orthorhombic Ga₂GeIn₂Lu₃Ni (Amm2) was studied in DFT (r2SCAN), where its formation energy from the elements equals -0.60 eV per atom.

Within DFT (LDA), cubic N₄OSr₈ (F4̄3m) (remark: doubtful: it includes the strain energy of another functional's geometry) is found to have a formation energy from the elements of -1.10 eV per atom.

trigonal CoFeMn₂Ni₈ (P3̄1m) was studied in DFT (PBEsol), where its formation energy from the elements equals 0.01 eV per atom.

Within vdW-DF-cx, hexagonal CoIrTa (P6₃/mmc) (remark: doubtful: it includes the strain energy of another functional's geometry) is found to have a formation energy from the elements of -0.50 eV per atom.

monoclinic BiCs₂LaSe₄ (P2/m) was studied in LAK, where its formation energy from the elements equals -1.46 eV per atom.

Experimentally, TiSi2 (Fddd) has a formation enthalpy of -0.59 eV per atom (give or take 0.029, by high-temperature calorimetry). Within DFT (PBEsol), C54 TiSi2 (Fddd) is found to have a formation energy from the elements of -0.67 eV per atom.

Within SCAN+rVV10, tetragonal OSc₂ (I4₁/amd) (remark: doubtful: it includes the strain energy of another functional's geometry) is found to have a formation energy from the elements of -2.22 eV per atom.

Within PET-OMAD-S (machine-learned potential), orthorhombic CsGaP (Immm) is found to have a formation energy from the elements of -0.38 eV per atom.

RbNaZnS2 (C2/c) was studied in DFT (LDA) (remark: doubtful: it includes the strain energy of another functional's geometry), where its formation energy from the elements equals -1.11 eV per atom.

Within r²SCAN+SOC, MgHf2Ir3 (P4/mmm) (remark: doubtful: it includes the strain energy of another functional's geometry) is found to have a formation energy from the elements of -0.87 eV per atom.

hexagonal Al₂Pt₃ (P6₃/mmc) was studied in vdW-DF2 (remark: doubtful: it includes the strain energy of another functional's geometry), where its formation energy from the elements equals -0.79 eV per atom.

Within hybrid DFT (HSE06), monoclinic Ag₃Cu₂LiP₂S₈ (C2) is found to have a formation energy from the elements of -0.44 eV per atom.

Within AM05, monoclinic AgF₄Sc (P2₁/c) (remark: doubtful: it includes the strain energy of another functional's geometry) is found to have a formation energy from the elements of -2.98 eV per atom.

Within hybrid DFT (HSE06), Ta3TiV6W2 (R3m) is found to have a formation energy from the elements of -0.15 eV per atom.

orthorhombic TiZn₆Zr₅ (Cmmm) was studied in SevenNet-0 (machine-learned potential) (remark: doubtful: it relaxed to a cell whose proportions differ from the given one's by over 8%), where its formation energy from the elements equals -0.24 eV per atom.

La2YO3 (P-3m1) was studied in DFT (r2SCAN), where its formation energy from the elements equals -3.14 eV per atom.